Simulation summary

[DFT-r2SCAN] Ru11Pt (space group Pmm2): volume = 13.6 Å³/atom
[PBE+D3] thallium(I) sulfide (space group P63/mmc): volume = 27.8 Å³/atom [experimental value: Tl2S (R3): volume = 28.91 Å³/atom (diffraction)]
[DFT-PBE] ZrTiO4 (space group Cmmm), +1.5% uniaxial strain along [001]: volume = 11.9 Å³/atom
[DFT-PBEsol] Cs2PdI6 (space group Fm-3m): volume = 38.8 Å³/atom
[DFT-PBEsol] MgZn2O3 (space group P3m1), at 16 GPa: volume = 10.7 Å³/atom
[DFT-r2SCAN] Hf8C5 (space group R-3m), +2% biaxial strain in the (0001) plane: volume = 15.6 Å³/atom
[rev-vdW-DF2] Ge8SSe7 (space group Pm): volume = 23.1 Å³/atom
[DFT-PBEsol] WZ aluminum arsenide (remark: doubtful): volume = 22.9 Å³/atom [experimental value: AlAs (F-43m): volume = 22.67 Å³/atom (diffraction)]
[DFT-PBE] LaYAl2O6 (space group R32): volume = 10.8 Å³/atom
[DFT (LDA)] arsenic triselenide (space group C2/m): volume = 22.2 Å³/atom [experimental value: volume = 23.13 Å³/atom (diffraction)]
[DFT-PBEsol] CaMgGe (space group F-43m), biaxial ε_∥ = -3%, (111) plane: volume = 24.3 Å³/atom
[EAM (force field)] L12 FeNi3, biaxial ε_∥ = +1%, (001) plane: volume = 10.5 Å³/atom [experimental value: unstrained FeNi3 (Pm-3m): volume = 11.14 Å³/atom (diffraction)]
[SevenNet-0 (machine-learned potential)] BeHg2ZnTe4 (space group Pmm2): volume = 30.9 Å³/atom
[PET-OMat-S (machine-learned potential)] W3MoO12 (space group P4/mmm), biaxial ε_∥ = +1%, (110) plane: volume = 14.4 Å³/atom
[SevenNet-0 (machine-learned potential)] GeSi4C4Sn (space group R3m), biaxial ε_∥ = +1.6%, (0001) plane: volume = 13.7 Å³/atom
[PET-OMAD-S (machine-learned potential)] RbBe2BO3F2 (space group R32), -3% [0001] uniaxial strain: volume = 12.3 Å³/atom [experimental value: unstrained RbBe2BO3F2 (R32): volume = 12.53 Å³/atom (293 K, diffraction)]